{"compound": "YRhO3", "space_group": "Pnma", "method": "first-order quasi-harmonic phonons in HSE06 (with r2SCAN's k-mesh correction)", "HSE06 equilibrium volume at 300 K with phonon contributions [Å^3/atom]": 11.40, "fraction of the positive contribution to thermal expansion canceled by modes with negative Grüneisen parameters at 300 K (HSE06) [%]": 0.00}
{"compound": "MgZrO3", "space_group": "R3c", "method": "first-order quasi-harmonic phonons in HSE06 (with r2SCAN's k-mesh correction)", "HSE06 equilibrium volume at 300 K with phonon contributions [Å^3/atom]": 11.58, "fraction of the positive contribution to thermal expansion canceled by modes with negative Grüneisen parameters at 300 K (HSE06) [%]": 0.00}
{"compound": "orthorhombic perovskite SmRhO3", "method": "first-order quasi-harmonic phonons in HSE06 (with r2SCAN's k-mesh correction)", "HSE06 equilibrium volume at 300 K with phonon contributions [Å^3/atom]": 11.86, "fraction of the positive contribution to thermal expansion canceled by modes with negative Grüneisen parameters at 300 K (HSE06) [%]": 0.00, "measured": "volume 11.81 Å³/atom (294 K, diffraction)"}
{"compound": "rock-salt CaO", "method": "first-order quasi-harmonic phonons in HSE06 (with r2SCAN's k-mesh correction)", "HSE06 equilibrium volume at 300 K with phonon contributions [Å^3/atom]": 14.01, "fraction of the positive contribution to thermal expansion canceled by modes with negative Grüneisen parameters at 300 K (HSE06) [%]": 0.00, "measured": "volume 13.91 Å³/atom (diffraction)"}
{"compound": "scheelite SrWO4", "method": "first-order quasi-harmonic phonons in HSE06 (with r2SCAN's k-mesh correction)", "HSE06 equilibrium volume at 300 K with phonon contributions [Å^3/atom]": 15.05, "fraction of the positive contribution to thermal expansion canceled by modes with negative Grüneisen parameters at 300 K (HSE06) [%]": 0.00}
{"compound": "chalcopyrite-type CuPN2", "method": "first-order quasi-harmonic phonons in HSE06 (with r2SCAN's k-mesh correction)", "HSE06 equilibrium volume at 300 K with phonon contributions [Å^3/atom]": 9.72, "fraction of the positive contribution to thermal expansion canceled by modes with negative Grüneisen parameters at 300 K (HSE06) [%]": 0.00, "αa(300 K) from HSE06 [ppm/K]": 13.0, "HSE06 αb at 300 K [ppm/K]": 13.0, "HSE06 αc at 300 K [ppm/K]": -3.8, "minimum linear thermal expansion coefficient over all directions at 300 K (HSE06) [ppm/K]": -3.8}